DFT results

- Sc2SnGeO7 in No. 8: sX-LDA calculated Eg 5.2 eV
- Ti2Si2O7 in No. 12: DFT-r2SCAN (remark: doubtful: it relaxed to a cell whose proportions differ from the given one's by over 8%) magnetic moment 0.2 Bohr magnetons per atom
- Pb3ZnSTe3 in No. 38: DFT-PBEsol volume per atom 31 A^3/atom
- rock-salt GaTe in Fm-3m, -1% uniaxial strain along [111]: PET-OMat-S (machine-learned potential) volume per atom 26 A^3/atom [experiment: unstrained GaTe (C2/m): volume = 29.94 Å³/atom (diffraction)]
- Ti2CuGe in No. 123, under biaxial strain of -0.5% in the (001) plane: DFT-r2SCAN average DOS within approximately ±0.2 eV of the Fermi level 0.921 states/eV per atom, mean carrier speed at the Fermi energy 2.735 10⁵ m/s, elastic strain energy 0.230 meV/atom, average in-plane stress (σxx + σyy)/2 (tensile > 0) -0.604 GPa
- Zr4V4SiGe3 in No. 107: DFT-r2SCAN lowest zone-center optical phonon frequency (negative if imaginary) 126.8 1/cm
- CaFeOS in P21: PET-OMat-S+D3(BJ) (machine-learned potential) volume per atom 18 A^3/atom [experiment: CaFeOS (P63mc): volume = 17.29 Å³/atom (293 K, diffraction)]
- LaYV2O8 in No. 119, at a pressure of 9 GPa: DFT-PBEsol volume per atom 13 A^3/atom